First-principles data

Crystal & Space group & System & Functional & Remark & Result & experimental value \\
\hline
Cd2SeTe & Cm & - & DFT (PBEsol) & - & minimum Cd–neighbor distance d$_{min}$ 2.640 Å & - \\
trigonal Cu$_{2}$Co$_{3}$ & P$\bar{3}$m1, No. 164 & - & DFT (PBE) & - & E$_{f}$ 0.56 eV per atom & - \\
CoAl3 & P4/mmm & - & DFT (PBEsol) & - & average volume per atom 13.9 Å3/atom & - \\
monoclinic ordered Sc$_{0.75}$In$_{0.25}$N & C2/m, No. 12 & -1.5% biaxial strain in the (001) plane, other dimensions held & DFT (PBE) & - & calculated band gap 1.00 eV & - \\
monoclinic CuCo$_{2}$BiO$_{4}$ & C2/m, No. 12 & at 5 GPa & DFT-LDA & - & average volume per atom 10.7 Å3/atom & - \\
hexagonal ordered Li$_{3}$P$_{0.5}$As$_{0.5}$ & P$\bar{6}$m2, No. 187 & +1.5% biaxial strain in the (10-10) plane & HSE06@PBE & - & calculated direct band gap 2.503 eV & - \\
Ti2N2O & Cmc21 & -3% uniaxial strain along [001] & SevenNet-0 (machine-learned potential) & - & strain energy 2.464 meV per atom; axial stress under uniaxial loading (tensile positive) -1.472 GPa & - \\
orthorhombic Hf$_{2}$ZrNbO$_{8}$ & Pmm2, No. 25 & +1.2% biaxial strain in the (010) plane & DFT-LDA & - & longest Hf bond length in the first coordination shell 2.354 Å; lattice strain Δd/d$_{0}$ of the (010) planes -0.907 % & - \\
AlB2-type TaB$_{2}$ & P6/mmm, No. 191 & +1.5% biaxial strain in the (0001) plane & DFT (PBE) & - & calculated band gap 0.00 eV & unstrained TaB2 (P6/mmm): band gap 0 eV (metallic, no gap) \\
C15 ZrFe$_{2}$ & - & -0.75% uniaxial strain along [110] & optB88-vdW & - & electronic density of states near the Fermi level (within about 0.2 eV) 1.040 states/eV per atom; degree of spin polarisation around E$_{F}$ -18.85 %; largest atomic spin magnetic moment 1.638 μB & unstrained ZrFe2 (MgCu2 type, Fd-3m): ordered moment 1.56 μB (for Fe) \\
orthorhombic YScIn$_{2}$N$_{4}$ & Pmmm, No. 47 & +3% uniaxial strain along [001] & DFT (PBEsol) & - & length of lattice vector a 3.275 Å; b 4.659 Å; unit-cell parameter c 6.782 Å; density 6.733 g/cc; nearest-neighbor distance averaged over all atoms 2.314 Å; shortest N–neighbor distance in the first coordination shell 2.290 Å & - \\
ordered In$_{0.25}$Ga$_{0.25}$Al$_{0.5}$Sb & P1, triclinic & P1-type order, 58% pairs of dissimilar atoms & PET-OMat-S (machine-learned potential) & - & G$_{Hill}$ 24.67 GPa; Young's modulus E in the Hill approximation 62.51 GPa; Γ-point frequency of the computational cell's topmost phonon branch 302.7 cm⁻¹; energy measured from that of the Cm ordering with an unlike-pair fraction of 46% -0.729 meV per atom; Voigt-Reuss-Hill Poisson ratio ν$_{VRH}$ 0.267; Vickers hardness (empirical model) 3.726 GPa & - \\
AuIn4 & Ccce & -1% biaxial strain in the (010) plane & PET-MAD-S 1.6 (machine-learned potential) & - & average volume per atom 24.4 Å3/atom & - \\
B13Ge2 & R-3m & - & DFT (PBE) & - & lowest zone-center optical phonon frequency (negative if imaginary) -225.1 cm⁻¹ & - \\
Na6SbBi & P-6m2 & +0.5% uniaxial strain along [1-100] & PET-MAD-S 1.6 (machine-learned potential) & - & average volume per atom 30.0 Å3/atom & - \\
rhombohedral InGaZnO$_{4}$ & R3m, No. 160 & - & HSEsol & - & calculated band gap 2.88 eV & InGaZnO4 (R-3m): band gap 3.27 eV (powder, optical gap) \\
fcc Fe & Fm-3m & - & SevenNet-l3i5 (machine-learned potential) & not the ground state & G$_{Hill}$ 68.81 GPa; Young's modulus E in the Hill approximation 173.9 GPa; elastic modulus C$_{11}$ 139.4 GPa; elastic modulus C$_{12}$ 114.5 GPa; elastic modulus C$_{44}$ 174.3 GPa; Voigt-Reuss-Hill Poisson ratio ν$_{VRH}$ 0.264 & Young's modulus 120 GPa (austenite (fcc), 1185 K, dynamic technique), C11 154 GPa (γ (fcc), single crystal, 1428 K, adiabatic, approximate), C12 122 GPa (γ (fcc), single crystal, 1428 K, adiabatic, approximate), C44 77 GPa (γ (fcc), single crystal, 1428 K, adiabatic, approximate); Fe (Im-3m): shear modulus 82 GPa (polycrystal, electrolytic); Fe (α, bcc, Im-3m): Poisson's ratio 0.28 \\
trigonal ordered Cd$_{0.25}$Zn$_{0.75}$O & P3m1, No. 156 & - & HSE03 & - & calculated direct band gap 1.454 eV & Cd0.25Zn0.75O (alloy, P63mc): band gap 2.46 eV (film, near-band-edge luminescence) \\
Hf$_{4}$SeS$_{3}$Te$_{4}$ & - & atomically thin sheet, +1% biaxial strain in its plane & DFT (PBE) & doubtful & E$_{vac}$ − E$_{F}$ 4.62 eV & - \\
orthorhombic KScHf$_{2}$O$_{6}$ & Amm2, No. 38 & - & DFT (PBEsol) & - & E$_{f}$ -3.13 eV per atom & - \\
orthorhombic TiVCo$_{2}$ & Pmm2, No. 25 & - & DFT (PBE) & - & E$_{f}$ -0.22 eV per atom & - \\
tetragonal SrPdZnGe$_{2}$ & I$\bar{4}$m2, No. 119 & - & DFT (PBEsol) & - & calculated band gap 0.00 eV & - \\
monoclinic CuGaTe$_{2}$ & C2/m, No. 12 & on the lattice of CuInTe2 & DFT (PBE) & - & nearest-neighbor distance averaged over all atoms 2.828 Å; average distance from the Ga site to its 6 nearest neighbors 3.023 Å & - \\
rhombohedral AgCrSSe & R3m, No. 160 & at 6 GPa & DFT (PBEsol) & - & net magnetic moment μ 0.75 μB/atom & - \\
tetragonal Pb$_{3}$ZrNb$_{2}$O$_{9}$ & P4/mmm, No. 123 & - & DFT (PBEsol) & - & E$_{f}$ -2.24 eV per atom & - \\
monoclinic AgSbCl$_{4}$ & C2/m, No. 12 & +1% biaxial strain in the (100) plane & PBE0 & - & calculated direct band gap 3.538 eV & - \\
monoclinic AgMn$_{3}$O$_{2}$F$_{6}$ & P2$_{1}$/c, No. 14 & - & PBE+U & - & net magnetic moment μ 1.00 μB/atom & - \\
rhombohedral ZrCl & R$\bar{3}$m, No. 166 & - & DFT-LDA & - & average volume per atom 21.1 Å3/atom & volume 22.37 Å³/atom (diffraction) \\
tetragonal Ba$_{3}$HfSn$_{2}$O$_{9}$ & P4/mmm, No. 123 & -0.5% uniaxial strain along [110] & HSE06@PBE & - & calculated direct band gap 3.537 eV & - \\
Cr3Si & Pm-3n & -2.4% biaxial strain in the (111) plane & DFT (PBEsol) & - & electronic density of states near the Fermi level (within about 0.2 eV) 0.687 states/eV per atom & - \\
CdI$_{2}$ & - & atomically thin sheet, +1.6% biaxial strain in its plane & MS2 & - & calculated band gap 2.92 eV & - \\
BN & - & sheet, -1.2% uniaxial strain along a shortest lattice vector & r2SCAN meta-GGA & without LO-TO splitting & highest Γ-point phonon frequency 1406 cm⁻¹ & - \\